Computed values

At the LDA level, tetragonal GaAlAs₂ (P-4m2) (fixed GaAlP₂ cell) shows a mean distance to the nearest neighbour of 2.347 Å and a mean distance from the As site to its 4 nearest neighbours of 2.347 Å.

At the revPBE level, zinc-blende BeSe shows a volume of 17.5 Å³ per atom.

At the AM05 level, orthorhombic Mn₄InAlB₄ (Cmmm) (without spin polarization) shows a density of states within about 0.4 eV of the Fermi level of 0.712 states/eV per atom.

At the vdW-DF2 level, RuCuAl (F-43m) (remark: without LO-TO splitting) shows a highest zone-center phonon frequency of 250 cm⁻¹.

At the LDA level, rhombohedral Bi₃SbTe₆ (R3m) shows a volume of 32.7 Å³ per atom.

According to WC, C49-TiSi₂ has a density of states within about 0.2 eV of the Fermi level of 0.269 states/eV per atom.

According to LDA, tetragonal WMoO₆ (P4mm) (under 1.5 GPa pressure) has a lowest optical phonon at the zone centre (negative if imaginary) of -791.0 cm⁻¹.

According to PBE, tetragonal TiTa (P4/mmm) has a density of states within about 0.2 eV of the Fermi level of 1.554 states/eV per atom.

At the PBE level, α-GaPO4 (P3121) (remark: doubtful) shows a hole mass (harmonic mean over directions) of 6.778 m_e.

At the PBEsol level, tetragonal Ga₂AsBi (P-4m2) (under 2 GPa pressure) shows a calculated band gap of 0.00 eV.

According to PBEsol, tetragonal HfZrO₄ (P-4m2) (under biaxial strain of +3% in the (100) plane, other dimensions fixed) has a lowest optical phonon at the zone centre (negative if imaginary) of -82.16 cm⁻¹, a mean electronic relative permittivity of 5.313 and a long-wavelength refractive index (mean over directions) of 2.305.

At the PBEsol level, trigonal CaZn₂P₂ (P-3m1) (ε_biax = -1% in the (0001) plane) shows a strain normal to the (0001) plane of 0.564 %.

According to r2SCAN+D4, cubic Al₃GaP₄ (P-43m) (ε_biax = -0.8% in the (111) plane) has a hole mass (harmonic mean over directions) of 0.332 m_e.

According to rev-vdW-DF2, monoclinic Ge₄SSe₂Te (Pm) has a calculated smallest direct gap of 0.673 eV.

At the PET-MAD-S 1.6 (machine-learned potential) level, cubic Al₃Te₄ (Fd-3m) (fixed In₃Te₄ cell) shows a lowest optical phonon at the zone centre (negative if imaginary) of 61.86 cm⁻¹.

At the r²SCAN level, orthorhombic KScTi₂O₆ (Amm2) (fixed KScZr₂O₆ cell) shows a mean electron effective mass of 2.59 electron masses.

At the PBEsol level, NbCo2 (P-3m1) shows a formation energy of 0.24 eV per atom. Experimentally, NbCo2 (Fd-3m) has a formation enthalpy of -13.7 kcal/mol (298 K).

At the PBE level, B2 WMo (Pm-3m) shows a density of states within about 0.2 eV of the Fermi level of 0.525 states/eV per atom, a mean Fermi velocity of 6.207 10⁵ m/s and an energy relative to the Ama2 structure of -91.15 meV/atom.

According to r²SCAN, zinc-blende GaP (F-43m) has a shear modulus (Hill average) of 59.25 GPa, a Young's modulus (Hill average) of 145.2 GPa, an elastic constant C11 of 143.0 GPa, an elastic constant C12 of 60.46 GPa and an elastic constant C44 of 75.50 GPa. As measured, it has a shear modulus of 58 GPa (zincblende, isotropic polycrystal average), a Young's modulus of 142 GPa, a C11 of 141.2 GPa (single crystal, 300 K), a C12 of 62 GPa and a C44 of 70.5 GPa (cubic, single crystal).

According to r²SCAN, Pb3CdSe4 (C2/m) (+3% biaxial strain in the (100) plane) (remark: doubtful) has a hole mass (harmonic mean over directions) of 0.293 m_e.

According to PBE+U, tetragonal Tl₂CoP₂O₇ (P-42₁m) has a volume of 16.6 Å³ per atom.

According to PBE+D3(BJ), monoclinic Hg₂ZnS₃ (C2) (fixed Hg₂ZnSe₃ cell) has a mean distance to the nearest neighbour of 2.398 Å and a mean distance from the S site to its first shell of neighbours of 2.420 Å.

At the r²SCAN level, tetrataenite (NiFe) shows a net magnetic moment of 1.71 μB per atom. Experimentally, Fe0.5Ni0.5 (alloy, Fm-3m) has a saturation moment per atom of 1.56 μB (single crystal, 300 K, disordered, volume magnetization).

At the PBEsol level, rhombohedral CdB₂ZrO₆ (R-3) (ε_biax = -1% in the (0001) plane) shows a volume of 10.8 Å³ per atom.